With r2SCAN, we obtain for a sheet of Bi2S3 (bismuth(III) sulfide) an electron effective mass of 0.27 m_0.

With PET-OMAD-S+D3(BJ) (machine-learned potential), we obtain for ordered GaTe0.5Se0.25S0.25 [P3m1] a heat of formation of -0.40 eV per atom.

Calculations on ZrTaNb2N4 [P-6m2] (ε_[0001] = +3%, uniaxial) with PBEsol yield a calculated electronic band gap of 0.00 eV.

With PBE+D3(BJ), we obtain for CuBi2 [I4/mmm] (at the lattice parameters of CuIn2) an average distance from each atom to its closest neighbor of 2.826 angstrom and an average of the 13 shortest interatomic distances from the Bi site of 3.155 angstrom.

With PBE, we obtain for a sheet of InSe (indium monoselenide) (-1.5% in-plane biaxial strain) an average distance from each atom to its closest neighbor of 2.668 angstrom, a thickness between the outermost atoms of 5.440 angstrom, a minimum distance from In to its nearest neighbors of 2.668 angstrom and a d_max from In to its first coordination shell of 2.825 angstrom.

With PBE, we obtain for spinel cadmium chromium sulfide (+2.25% (001) biaxial strain) a net spin moment of 0.86 μB per atom. In experiments on CdCr2S4 (Fd-3m), the net moment is 0.857 μB/atom (at 2 K, by SQUID magnetometry, on a single crystal).

Calculations on In2GaAs3 [P63mc] (+1% biaxial strain in the (0001) plane) with PBE yield an out-of-plane strain ε_⊥ for the (0001) orientation of -0.438 %.

Calculations on LiNbO3 [C2/m] (+1% biaxial strain in the (001) plane) with PBE yield a d_max from O to its first coordination shell of 2.106 angstrom and an out-of-plane strain ε_⊥ for the (001) orientation of 0.715 %.

With LDA, we obtain for RuNi3Ge4 [Pm] (+3.6% uniaxial strain along [001]) a D(E) averaged from about 0.2 eV below to about 0.2 eV above E_F of 0.291 states/eV per atom.

Calculations on Ge2PbC3 [P3m1] with rev-vdW-DF2 yield a heat of formation of 0.89 eV per atom.

With GFN1-xTB (tight binding), we obtain for GeSi3 [Pmm2] (at 3 GPa) a cell volume per atom of 21.8 Å3/atom.

Calculations on simple cubic antimony with PBE yield a cell volume per atom of 30.0 Å3/atom. Measurements on Sb (Pm-3m) find a volume of 31.55 Å³/atom (diffraction).

With HSE06@PBE, we obtain for MoSSe [P63mc] (+2.25% (0001) biaxial strain) a calculated electronic band gap of 1.08 eV. Experimentally, MoSSe (P3m1) has a band gap of 1.96 eV (film, 1 layer, 13 K, scanning tunnelling spectroscopy).

With PBE0, we obtain for ordered Zr0.5Ti0.5Cl4 [P2] a calculated electronic band gap of 4.46 eV.

Calculations on ordered CaZr0.5Ti0.5O3 [Amm2] (at the lattice parameters of Pb2ZrTiO6) with PBEsol yield an average distance from each atom to its closest neighbor of 1.993 angstrom and an average of the 5 shortest interatomic distances from the Ca site of 2.484 angstrom.

With PBE0@PBE, we obtain for CsLuF4 [R-3m] a calculated E_g^dir of 10.34 eV.

Calculations on FeCoSi4 [R-3m] (at 15 GPa) with RPBE yield a D(E) averaged from about 0.2 eV below to about 0.2 eV above E_F of 0.538 states/eV per atom.

With MEAM (force field), we obtain for Al [Fm-3m] (-1.2% biaxial strain in the (110) plane) a cell volume per atom of 16.4 Å3/atom. Experimentally, unstrained Al (Fm-3m) has a volume of 16.41 Å³/atom (diffraction).

Calculations on Fe3Ag2Co3Ga2 [P4mm] with PBE yield a net spin moment of 1.25 μB per atom.

With PBE, we obtain for cubic SrVO3 (under an applied pressure of 12 GPa) a D(E) averaged from about 0.2 eV below to about 0.2 eV above E_F of 0.309 states/eV per atom, a spin polarization ratio near the Fermi energy of 14.15 %, an arithmetic mean of the Voigt and Reuss shear moduli of 131.9 GPa, a Hill Young's modulus E_H of 332.9 GPa, a single-crystal elastic constant C11 of 417.9 GPa and a single-crystal elastic constant C12 of 140.9 GPa. As measured, SrVO3 (Pm-3m) at ambient pressure has a shear modulus of 90 GPa and a Young's modulus of 224 GPa.

Calculations on wurtzite gallium phosphide with PBE yield an E − E_ZB of 9.61 meV per atom.

With GFN1-xTB (tight binding), we obtain for CSi3 [R3m] a bulk modulus B of 113 GPa.

Calculations on ordered Zr0.5Ti0.5O2 [Cmmm] (+1% equibiaxial strain in (001), other strain components zero) with rigid-ion Morse (force field) yield an energy relative to the unstrained structure of 3.989 meV per atom and an average in-plane normal stress (+ tensile, − compressive) of 5.365 GPa.

With LDA, we obtain for Zr2CN [P4/mmm] a cell volume per atom of 12.1 Å3/atom.

Calculations on NbCoPb [F-43m] (+4.5% biaxial strain in the (110) plane, other dimensions held) with PBEsol yield an average distance from each atom to its closest neighbor of 2.622 angstrom, a minimum distance from Nb to its nearest neighbors of 2.604 angstrom and a d_max from Nb to its first coordination shell of 2.728 angstrom.

Calculations on Pt3Pd5 [Cmm2] (+2% (001) biaxial strain) with MACE-MPA-0 (machine-learned potential) yield a cell volume per atom of 15.8 Å3/atom.

With r2SCAN, we obtain for Sr2Co2VF12 [P-1] a net spin moment of 0.29 μB per atom.

Calculations on KLaHf2Se6 [P4/mmm] with PBEsol yield a lattice constant a of 5.137 angstrom, a lattice parameter c of 10.24 angstrom, a density of 6.200 g cm⁻³ and an average distance from each atom to its closest neighbor of 2.762 angstrom.

With PBE, we obtain for LaLuO3 (lanthanum lutetium oxide) [I4/mcm] a heat of formation of -3.33 eV per atom.

Calculations on HfSSe [P2/m] with MACE-MPA-0+D3(BJ) (machine-learned potential) yield a lowest optical phonon frequency at Γ (imaginary shown as negative) of 53.00 1/cm.

Calculations on CsSbF6 [R-3] with PBEsol yield a calculated E_g^dir of 4.881 eV.

With GW (G0W0 from PBE), we obtain for Hf2TiGeO8 [Cm] a calculated E_g^dir of 5.154 eV.